Simulation summary

formula	space group	case	theory	remark	highest Γ-point phonon frequency [cm-1]	experiment
SnSTe	I212121	-2% uniaxial strain along [100]	GGA-PBEsol	without LO-TO splitting	314	-
PtRh	No. 166	-	DFT-LDA	without LO-TO splitting	236	-
CsK2Tl2H5	No. 12	-	SevenNet-l3i5 (machine-learned potential)	doubtful: it relaxed to a cell whose proportions differ from the given one's by over 8%; without LO-TO splitting	704	-
ScSbO4	No. 14	-	r²SCAN	without LO-TO splitting	776	-
Li2BaSbP	No. 107	-	GGA-PBEsol	without LO-TO splitting	373	-
Cs2Nb2TeSSe4	No. 1	-	GGA-PBEsol	without LO-TO splitting	399	-
Sn4GeTe5	I4	-	GGA-PBEsol	doubtful: the cells may differ in a second way, such as a distortion that only some of them made, so their differences needn't come from the stated change; without LO-TO splitting	116	-
γ-C2S	No. 62	-	GGA-PBEsol	without LO-TO splitting	913	-
Ca2MgNBi	No. 123	-	PET-OMat-S (machine-learned potential)	without LO-TO splitting	398	-
Cd4HgS4Te	No. 44	(001)-plane biaxial strain: +2%, cell clamped out of plane	r²SCAN	without LO-TO splitting	257	-
CaCuTeF	No. 129	under biaxial strain of -0.75% in the (001) plane	PBEsol+SOC	without LO-TO splitting	292	-
Ta4Mn	I4/m	-	HSE	without LO-TO splitting	259	-
chromium trichloride	No. 167	-	r²SCAN	without LO-TO splitting	334	-
tellurium dioxide	No. 26	-	HSE06+D3(BJ)	without LO-TO splitting	836	TeO2 (P41212): highest zone-centre phonon 786 cm⁻¹ (at 85 K, by Raman scattering, on a single crystal)
GaAl2N3	P4/nmm	-	r²SCAN	without LO-TO splitting	830	-
ZnCd4S2Se3	No. 160	under biaxial strain of +2% in the (0001) plane	r²SCAN	without LO-TO splitting	290	-